Calculated properties

We ran GW (G₀W₀@LDA) on marcasite-type RuAs2 and found that its theoretical band gap is 0.74 eV. In experiments on it, the optical gap is 0.8 eV (300 K, direct, approximate).
We ran GFN1-xTB (tight binding) on Si9Ge3N16 (P1) (-1% biaxial strain in the (100) plane) and found that its energy relative to the unstrained cell is 2.287 meV/atom and its mean in-plane stress, positive in tension is -3.136 GPa.
When the Mn-Rh-Li compound MnRhLi2 (Fm-3m) (at 3 GPa) is calculated with DFT (PBE), the net magnetic moment is 1.13 μB per atom.
When SnGeSeTe (Pmm2) (-0.75% biaxial strain in the (001) plane) is calculated with PET-MAD-S 1.6 (machine-learned potential), the volume is 28.6 Å³ per atom.
When rutile TiO2 (P42/mnm) (+1.2% biaxial strain in the (001) plane) is calculated with Buckingham (force field), the energy relative to the unstrained cell is 4.014 meV/atom and the mean in-plane stress, positive in tension is 5.205 GPa.
When triclinic Mn4Al11 (+3.6% biaxial strain in the (100) plane) is calculated with DFT (r2SCAN) (remark: doubtful), the volume is 15.0 Å³ per atom. In experiments on unstrained Mn4Al11 (P-1), the volume is 14.45 Å³/atom (diffraction).
When the vanadium cobalt silicide VCoSi (F-43m) is calculated with SevenNet-l3i5 (machine-learned potential), the shear modulus (Hill average) is 41.05 GPa, the Young's modulus (Hill average) is 116.0 GPa, the elastic constant C11 is 270.5 GPa, the elastic constant C12 is 197.6 GPa, the elastic constant C44 is 44.42 GPa and the Poisson's ratio (Hill average) is 0.413.
We ran EAM (force field) on CuAl2-type Zr2Ni (-0.8% biaxial strain in the (001) plane) and found that its volume is 17.7 Å³ per atom. In experiments on unstrained Zr2Ni (I4/mcm), the volume is 18.47 Å³/atom (diffraction).